Calculated properties

Task: estimate the PBE result for tetragonal perovskite ZrSrO3.
Answer: mean atomic volume 14.2 Å³/atom
Measurements on ZrSrO3 (Pnma) find a volume of 13.79 Å³/atom (diffraction).

Q: What does PBE give for ordered Mg0.625Zn0.375S0.75Se0.125Te0.125 [Cm, No. 8]?
A: The mean atomic volume is 24.1 Å³/atom.

Q: What does PBE give for ScYN2 [P4/mmm, No. 123]?
A: The mean atomic volume is 13.2 Å³/atom.

Q: What does r²SCAN give for tetragonal WO3 [P4/ncc]?
A: The mean atomic volume is 13.5 Å³/atom.
When it is measured, the volume is 13.74 Å³/atom (diffraction).

Q: What does PET-OMat-S (machine-learned potential) give for In2CuAu [P-3m1, No. 164]?
A: The mean atomic volume is 21.3 Å³/atom.

Q: What does PET-OMAD-S (machine-learned potential) give for cinnabar-type HgTe?
A: The mean atomic volume is 29.9 Å³/atom.
In experiments on HgTe (F-43m), the volume is 33.85 Å³/atom (diffraction).

Task: estimate the SevenNet-0 (machine-learned potential) result for TaNa2SbO6 [P21/c, No. 14].
Answer: mean atomic volume 11.9 Å³/atom

Task: estimate the PBEsol result for MgBaC2O6 [R-3m, No. 166].
Answer: mean atomic volume 12.0 Å³/atom
In the lab, it shows a volume of 12.21 Å³/atom (diffraction).

Q: What does PET-OMat-S (machine-learned potential) give for ordered Ta0.25Nb0.75P [C2, No. 5]?
A: The mean atomic volume is 16.1 Å³/atom.

Q: What does PET-OMAD-S (machine-learned potential) give for HgZnMgTe3 [Imm2, No. 44]?
A: The mean atomic volume is 31.9 Å³/atom.

Q: What does r²SCAN+D3(BJ) give for VWMo2S8 [Pmm2, No. 25]?
A: The mean atomic volume is 17.6 Å³/atom.

Task: estimate the PET-OMat-S (machine-learned potential) result for CoFe2Mn [P3m1, No. 156].
Answer: mean atomic volume 10.3 Å³/atom

Task: estimate the MACE-MPA-0 (machine-learned potential) result for LuY3O6 [Cm, No. 8].
Answer: mean atomic volume 13.6 Å³/atom

Task: estimate the MACE-MPA-0 (machine-learned potential) result for ordered In0.5Al0.5GaO3 [R3, No. 146].
Answer: mean atomic volume 10.3 Å³/atom

Task: estimate the PET-OMat-S (machine-learned potential) result for ordered ZnSe0.25S0.75 [P-43m, No. 215].
Answer: mean atomic volume 21.0 Å³/atom

Task: estimate the PBEsol result for B3As2N [Cmc21, No. 36].
Answer: mean atomic volume 10.5 Å³/atom